DFT results

- CuAu-type NiPt, (100) biaxial strain, ε = +1.2%: HSE06 volume per atom 13.8 Å^3/atom
- F2I2Ir (space group No. 65): rVV10 (remark: doubtful: it relaxed to a cell whose proportions differ from the given one's by over 8%) volume per atom 20.9 Å^3/atom
- S5Sn6 (space group No. 12): PBEsol volume per atom 23.5 Å^3/atom
- C2CuN3 (space group No. 63): PET-MAD-S 1.6+D3(BJ) (machine-learned potential) VRH shear modulus G 6.29 GPa, VRH Young's modulus 16.72 GPa, Poisson's ratio (Hill) 0.329
- Bi2LaInO6 (space group R3): HSE06 volume per atom 16.2 Å^3/atom
- MAX-phase GaNTi2, uniaxial strain ε = +0.75% along [0001]: HSE06 computed VBM–CBM gap 0.00 eV
- CaO4SnZn2 (space group No. 10): PBEsol volume per atom 12.1 Å^3/atom
- C7H6N2 (space group No. 4), 2 GPa: HSE06+D3 a 7.063 angstrom, b 5.538 angstrom, c 7.367 angstrom, crystallographic density D_x 1.542 g/cm^3, mean distance to the closest neighbouring atom 1.128 angstrom, d_min(N–first shell) 1.028 angstrom
- CoHf2Rh (space group No. 123): PET-OMat-S (machine-learned potential) lowest zone-centre optic mode frequency (negative when imaginary) 78.11 cm^-1
- AuIn2 (space group No. 225), (110) biaxial strain, ε = +3%: WC computed VBM–CBM gap 0.00 eV; vs experimental value: unstrained AuIn2 (Fm-3m): band gap = 0 eV (a metal, no gap)
- NbVO5 (space group P4/nmm), +1% uniaxial strain along [001]: r2SCAN (remark: doubtful) hole effective mass m_h* harmonically averaged over directions 2.062 m₀
- Pb6SSeTe4 (space group No. 8), (100) biaxial strain, ε = -1%: MACE-MPA-0 (machine-learned potential) volume per atom 32.7 Å^3/atom
- Au2In2SnSb (space group R3m): MACE-MPA-0 (machine-learned potential) volume per atom 26.0 Å^3/atom
- SrVF6 (space group Fm-3m): TASK density of states within about 0.2 eV of the Fermi energy 1.019 states/eV per atom, degree of spin polarisation around E_F 100 %, max. atomic spin moment m_s 1.089 μ_B
- TiHfCr (space group Imma): MACE-MPA-0 (machine-learned potential) K_0 138 GPa
- Al2As3B3Sb2 (space group No. 44), uniaxial strain ε = +3% along [010]: r2SCAN computed VBM–CBM gap 0.00 eV
- La2Y4Au4ZnAgIn6 (space group Imm2): SevenNet-l3i5 (machine-learned potential) volume per atom 24.2 Å^3/atom
- brownmillerite In2O5Sr2: HSE06 computed lowest direct band-gap energy E_dir 2.343 eV
- IrTi5 (space group No. 123): PBEsol density of states within about 0.2 eV of the Fermi energy 1.259 states/eV per atom, VRH shear modulus G 62.50 GPa, VRH Young's modulus 163.6 GPa, total energy with respect to the C2/m structure 37.48 meV per atom, Poisson's ratio (Hill) 0.309, longitudinal sound speed in the polycrystalline material 5.476 km s⁻¹
- scheelite-type CaMoO4 (space group I41/a), +6.75% shear strain between [110] and [001]: vdW-DF2 (remark: doubtful) hole effective mass m_h* harmonically averaged over directions 2.386 m₀
- Cu4RhTi (space group No. 216): r2SCAN density of states within about 0.2 eV of the Fermi energy 0.731 states/eV per atom
- Hf2MnNi3 (space group R-3m), spins up-up-down-down: PBEsol mean distance to the closest neighbouring atom 2.560 angstrom
- Bi2ClInS4 (space group No. 12): PBEsol (remark: doubtful) hole effective mass m_h* harmonically averaged over directions 0.535 m₀
- Fe4NiPd3 (space group No. 139), (001) biaxial strain, ε = +1.6%: LDA (VWN) density of states within about 0.2 eV of the Fermi energy 0.719 states/eV per atom, degree of spin polarisation around E_F -58.18 %, max. atomic spin moment m_s 2.815 μ_B
- Co4Ga3Ta (space group No. 139): WC density of states within about 0.2 eV of the Fermi energy 0.380 states/eV per atom, degree of spin polarisation around E_F 41.01 %, max. atomic spin moment m_s 0.593 μ_B
- Hf5Si3 (space group No. 193): mBEEF reflectance (589 nm) 54.00 %, optical constant n at 589 nm 3.618, imaginary refractive index (589 nm) 3.184, optical constant n at 193 nm 2.261, imaginary refractive index (193 nm) 2.163
- TiC (space group P63/mmc), at 2 GPa: rMS-RPBEl volume per atom 10.8 Å^3/atom; vs experimental value: TiC (Fm-3m) at ambient pressure: volume = 10.13 Å³/atom (diffraction)
- Sb4O2S2TeSe (space group P1): rev-vdW-DF2 volume per atom 23.7 Å^3/atom
- CNb (space group No. 194): HSE06 enthalpy of formation -0.68 eV/atom; vs experimental value: CNb (Fm-3m): formation enthalpy = -140.4 kJ/mol (298 K)
- AsNb5 (space group No. 65): PBEsol volume per atom 16.9 Å^3/atom
- SrRuCoO6 (space group P312): LDA magnetization M 0.00 μB/atom
- P4V3W (space group No. 6): HSE06 density of states within about 0.2 eV of the Fermi energy 0.365 states/eV per atom